Formula  Space group  System  Functional  Remark  Result  experiment
K2TaNbO6  P4/mmm  -  PBEsol  -  Voigt–Reuss–Hill shear modulus 124.6 GPa; Hill-averaged Young's modulus 308.8 GPa; total-energy difference E − E_Amm2 0.69 meV per atom; Poisson's ratio (Hill) 0.239; v_L (polycrystal) 7.872 km/s  -
SrHfRu4Si4  C2/m  +1.6% biaxial strain in the (010) plane  r²SCAN  -  computed band-gap energy 0.00 eV  -
Co2Pd3Si10 (cobalt palladium silicide)  #139  +0.8% isotropic strain within the (001) plane  MACE-MPA-0 (machine-learned potential)  -  strain-induced change in total energy 0.573 meV per atom; avg. in-plane stress (+ = tension) 0.777 GPa  -
CoCuAl2  P4/mmm  -1.5% uniaxial strain along [100]  PBE  -  lattice parameter c 6.035 Å; volumetric mass density 5.881 g/cc; mean nearest-neighbour (NN) spacing 2.501 Å; smallest first-neighbour distance of aluminum 2.471 Å; longest Al bond length in the first coordination shell 3.222 Å; mean ε_trans 0.575 %  -
ordered CdSe0.5Te0.5  #160  -  PBE  -  formation energy -0.52 eV/atom  -
cubic perovskite BaTiO3  -  -3% isotropic strain within the (111) plane  PBE  -  strain-induced change in total energy 29.22 meV per atom; avg. in-plane stress (+ = tension) -12.22 GPa  -
Hg5SSe3Te  Imm2  -  LDA  doubtful: it includes the strain energy of another functional's geometry  formation energy -0.17 eV/atom  -
ordered Mg0.5Zn0.5O  #156  +1.5% biaxial (0001) strain at constant perpendicular cell length  rigid-ion Morse (force field)  -  strain-induced change in total energy 5.112 meV per atom; avg. in-plane stress (+ = tension) 4.425 GPa  -
Sr2HfNbO6 (strontium hafnium niobium oxide)  #87  -2.25% biaxial (100) strain at constant perpendicular cell length  r²SCAN  -  DOS within ~0.2 eV of E_F 0.239 states/eV per atom; strain-induced change in total energy 19.94 meV per atom; avg. in-plane stress (+ = tension) -10.90 GPa  -
Co-Pd-Ni compound CoPdNi2  #25  +1.2% isotropic strain within the (010) plane  EAM (force field)  -  strain-induced change in total energy 3.058 meV per atom; avg. in-plane stress (+ = tension) 3.235 GPa  -
Fe-Co-Pt compound Fe2Co3Pt3  #99  -  PET-OMat-S (machine-learned potential)  -  volume 13.0 Å3/atom  -
Sr2TiGeO6  #225  using the Sr2ZrGeO6 cell parameters  PBEsol  -  static relative permittivity 137.6  -
ordered HfGe0.5Si0.5O4  #82  -  LDA  -  volume 9.7 Å3/atom  -
GaAs (gallium arsenide)  #194  -  LDA  -  volume 18.3 Å3/atom  GaAs (F-43m): volume 22.59 Å³/atom (diffraction)
AgP2BiS6  -  sheet  r²SCAN  doubtful  conduction band minimum below the vacuum level 4.15 eV  -
TaSi7C4Ge4  #156  -  PBE  -  DOS within ~0.4 eV of E_F 0.302 states/eV per atom  -
Hf2SSe3  P-3m1  P-3m1 order with 12% unlike pairs  LDA  doubtful: it includes the strain energy of another functional's geometry  formation energy -1.49 eV/atom  -
AsGa3N4  #156  -  revPBE  doubtful: the gap is so narrow that the bands may be crossed or inverted  computed smallest direct gap 0.690 eV  -
PdCo3  Cmmm  -  LDA  doubtful: the average over energy may be far from the value at the Fermi level itself, and can even change the other way  DOS within ~0.2 eV of E_F 1.251 states/eV per atom  -
α-cristobalite-like CO2  P41212  -  GW (G0W0@PBE)  -  computed band-gap energy 9.66 eV  -
SiSSe  #156  -  LDA  -  hole effective mass (harmonic mean over directions) 0.554 m_e  -
Ta2MoRu3Si3 (tantalum molybdenum ruthenium silicide)  #38  -  PET-OMAD-S (machine-learned potential)  -  Voigt–Reuss–Hill shear modulus 111.9 GPa; Hill-averaged Young's modulus 291.6 GPa; Poisson's ratio (Hill) 0.303; v_L (polycrystal) 5.993 km/s; transverse elastic wave velocity in the polycrystal 3.188 km/s; elastic-constant Debye temperature T_D 438.3 K  -
Ru-Co-Al compound RuCoAl2  #123  uniaxial strain ε = +1% along [110]  PBE  -  DOS within ~0.2 eV of E_F 0.566 states/eV per atom; Fermi-surface average of v_F 4.216 10⁵ m/s  -
TiTaNbCo9  P4mm  +1.6% biaxial strain in the (100) plane, other dimensions held  PBE  -  DOS within ~0.4 eV of E_F 1.252 states/eV per atom; avg. in-plane stress (+ = tension) 7.707 GPa  -